Computed values

Q: What does optB88-vdW give for the sodium lithium molybdenum oxide Na2Li2MoO4 (C2/m, #12)?
A: The N(E) within ~0.2 eV of EF is 0.373 states/eV per atom, the spin polarisation near the Fermi level is 97.45 % and the maximum local spin moment is 1.551 Bohr magnetons.

Q: What does HSE06 give for CoHgC4N4Se4 (I-4, #82) (biaxially strained by -1.6% in the (001) plane)?
A: The effective mass of electrons is 3.64 m_e.

Q: What does MACE-MPA-0 (machine-learned potential) give for CuZnAlSe3 (Cm) (remark: without LO-TO splitting)?
A: The maximum zone-center phonon frequency (no LO-TO splitting) is 375 cm⁻¹.

Task: estimate the SevenNet-0 (machine-learned potential) result for intermetallic Pd4FeNi4 (I4/mmm, #139).
Answer: cell volume per atom 13 A^3/atom

Q: What does PET-OMat-S (machine-learned potential) give for Ge4SnSe2Te3 (R-3m, #166) (remark: without LO-TO splitting)?
A: The maximum zone-center phonon frequency (no LO-TO splitting) is 180 cm⁻¹.

Task: estimate the r2SCAN+D3(BJ) result for C4H12F4O2Se2Sn2 (P-1, #2) (at 8 gigapascals) (remark: doubtful: two programs disagree under rVV10).
Answer: minimum first-shell distance around F 2.024 Å

Task: estimate the r2SCAN result for CuPdAsO (P4/nmm, #129) (+1.5% biaxial (001) strain at constant perpendicular cell length).
Answer: average nearest-neighbor distance 2.241 Å, minimum first-shell distance around O 2.006 Å and longest O–neighbour distance in the first coordination sphere 2.006 Å

Task: estimate the PET-MAD-S 1.6 (machine-learned potential) result for HfPt3Zn2 (P4/mmm) (remark: doubtful: it relaxed to a cell whose proportions differ from the given one's by over 8%).
Answer: lowest zone-center optical phonon frequency (negative if imaginary) 66.42 cm⁻¹

Task: estimate the LDA result for In2GaPSb2 (I-4m2).
Answer: G_VRH 29.05 GPa, isotropic Young's modulus in the Voigt–Reuss–Hill (VRH) scheme 74.32 GPa, single-crystal elastic constant C11 100.1 GPa, single-crystal elastic constant C12 25.34 GPa, single-crystal elastic constant C13 42.66 GPa and single-crystal elastic constant C33 83.57 GPa

Task: estimate the r2SCAN result for Ni3Mg2Si Laves phase (-3% [0001] uniaxial strain, lateral dimensions fixed).
Answer: N(E) within ~0.2 eV of EF 0.339 states/eV per atom, strain energy 11.38 meV atom⁻¹ and uniaxial tensile stress (negative in compression) -9.456 GPa

Q: What does vdW-DF-C09 give for Pd3TeSSe4 (P3m1)?
A: The N(E) within ~0.2 eV of EF is 0.442 states/eV per atom.

Q: What does LDA give for ZrPt3TeSe7 (P3m1, #156) (at 1 gigapascals)?
A: The N(E) within ~0.4 eV of EF is 0.307 states/eV per atom.

Q: What does rVV10 give for C2H6S2 (P2_12_12_1, #19)?
A: The cell volume per atom is 11 A^3/atom.

Q: What does PET-OMat-S (machine-learned potential) give for Mg3HgTeSe3 (R3m)?
A: The cell volume per atom is 30 A^3/atom.

Task: estimate the HSE03+SOC result for Mo6AgSe8 (R-3).
Answer: calculated VBM–CBM gap 0.0 eV
As measured, it has a band gap of 0 eV (Chevrel phase, a metal, no gap).

Task: estimate the mBEEF result for ZrTiN2 (P2/m) (remark: doubtful: it includes the strain energy of another functional's geometry).
Answer: energy relative to the C2 ordering 18.20 meV atom⁻¹

Task: estimate the HSE06 result for the manganese nickel germanide MnNiGe (P6_3/mmc, #194) (spin spiral, turn angle 90°).
Answer: net magnetic moment μ 0.0 Bohr magnetons per atom

Task: estimate the BEEF-vdW result for SbAsTe3 (C2/m).
Answer: cell volume per atom 33 A^3/atom

Q: What does HSE06 give for Au2Co2TeO6 (C2/m) (+4.5% biaxial strain in the (010) plane)?
A: The maximum local spin moment is 2.718 Bohr magnetons.

Q: What does r2SCAN give for the strontium platinum fluoride SrPtF6 (Fm-3m, #225)?
A: The cell volume per atom is 20 A^3/atom.

Q: What does rVV10 give for C50H56F4N4S2 (P-1)?
A: The cell volume per atom is 9 A^3/atom.
When it is measured, the volume is 9.86 Å³/atom (293 K, diffraction).

Task: estimate the SCAN result for TiNi2Al5 (I4/mmm) (remark: doubtful: it includes the strain energy of another functional's geometry).
Answer: heat of formation -0.6 eV/atom

Q: What does r2SCAN give for intermetallic Ir2AgRu4 (Imm2, #44) (at 4 gigapascals)?
A: The longest Ag–neighbour distance in the first coordination sphere is 2.826 Å and the relative change in volume ΔV/V0 is -1.405 %.

Task: estimate the PBEsol result for the rubidium uranium bromide Rb2UBr6 (Fm-3m, #225) (remark: doubtful).
Answer: N(E) within ~0.2 eV of EF 1.116 states/eV per atom and spin polarisation near the Fermi level 100 %